Simulation summary

frolovite (calcium metaborate tetrahydrate) by r2SCAN meta-GGA → r2SCAN gap without the coupling 6.45 eV
tetragonal CsK2NbO4 (space group I-42m) by r2SCAN meta-GGA → r2SCAN gap without the coupling 4.55 eV
orthorhombic PbReO4I (space group Pmn21) by r2SCAN meta-GGA → r2SCAN gap without the coupling 2.48 eV
monoclinic BiTi2TaO8 (space group C2/m) by r2SCAN meta-GGA → r2SCAN gap without the coupling 2.52 eV
trigonal RbYMgBr6 (space group P-31c) by r2SCAN meta-GGA → r2SCAN gap without the coupling 4.85 eV
hexagonal palladium dioxide (PdO2) (space group P63mc) by r2SCAN meta-GGA → r2SCAN gap without the coupling 1.29 eV
Ca4Ta6O19 (space group I23) by r2SCAN meta-GGA → r2SCAN gap without the coupling 3.30 eV
triclinic C9H15BN8 (space group P-1) by r2SCAN meta-GGA → r2SCAN gap without the coupling 4.97 eV
monoclinic Tl4CeSe4 (space group C2/m) by r2SCAN meta-GGA → r2SCAN gap without the coupling 0.61 eV
orthorhombic germanium oxide (GeO2) (space group Ima2) by r2SCAN meta-GGA → r2SCAN gap without the coupling 4.44 eV; vs observed: GeO2 (amorphous): optical gap 5.6 eV (absorption edge, fused glass)
cubic CsNa3Sr4Cl12 (space group Im-3) by r2SCAN meta-GGA → r2SCAN gap without the coupling 5.91 eV
Cs2IBr7 (space group I4/mmm) by r2SCAN meta-GGA → r2SCAN gap without the coupling 1.83 eV
triclinic C15H10Cl2N2O2 (space group P-1) by r2SCAN meta-GGA → r2SCAN gap without the coupling 2.08 eV
TaIrSn (space group F-43m) by r2SCAN meta-GGA → r2SCAN gap without the coupling 1.17 eV; vs observed: optical gap 2.4 eV (diffuse reflectance)
RhGeS (space group P21) by r2SCAN meta-GGA → r2SCAN gap without the coupling 0.59 eV
Ga3AsS3 (space group Cm) by r2SCAN meta-GGA → r2SCAN gap without the coupling 1.22 eV
trigonal KAlTiO4 (space group P31c) by r2SCAN meta-GGA → r2SCAN gap without the coupling 4.99 eV
triclinic PbPd2Pa2S6 (space group P-1) by r2SCAN meta-GGA → r2SCAN gap without the coupling 0.86 eV
trigonal Cs2RbI3 (space group P-3m1) by r2SCAN meta-GGA → r2SCAN gap without the coupling 4.54 eV
orthorhombic BaSrYSbO6 (space group P222) by r2SCAN meta-GGA → r2SCAN gap without the coupling 4.65 eV
tetragonal K2BaCeF8 (space group I-4m2) by r2SCAN meta-GGA → r2SCAN gap without the coupling 3.07 eV
trigonal MgGa2H2F6 (space group P-3m1) by r2SCAN meta-GGA → r2SCAN gap without the coupling 6.64 eV
monoclinic Li4MgPoO6 (space group C2) by r2SCAN meta-GGA → r2SCAN gap without the coupling 2.41 eV
orthorhombic BaSCl (space group Immm) by r2SCAN meta-GGA → r2SCAN gap without the coupling 2.62 eV